First-principles data

trigonal NbBaP2O8 (space group P-3m1), +1.12% shear, axes [0001] and [1-100] by r²SCAN -> energy relative to the unstrained structure 0.230 meV atom⁻¹, σ_shear 0.439 GPa
rhombohedral Bi2Se2Te (space group R3m), (0001) in-plane biaxial strain of +2% by evGW0@r2SCAN -> calculated Eg^dir 0.616 eV; vs experiment: unstrained Bi2Se2Te (alloy, R-3m): band gap 0.25 eV (ARPES at 10-80 K)
Ti5Co4Al (space group P4/mmm), -3% biaxial strain in the (110) plane by GGA-PBEsol -> unit cell dimension a 2.879 Å, cell parameter along the c axis 15.64 Å, calculated density 6.443 g/cm^3, average distance from each atom to its closest neighbor 2.485 Å, shortest bond length from Al to its first coordination sphere 2.735 Å, maximum first-shell bond length around aluminum 2.879 Å
tetragonal Cr2Zr3C2N3 (space group I4mm) by LDA (remark: doubtful: it includes the strain energy of another functional's geometry) -> E_form -1.16 eV/atom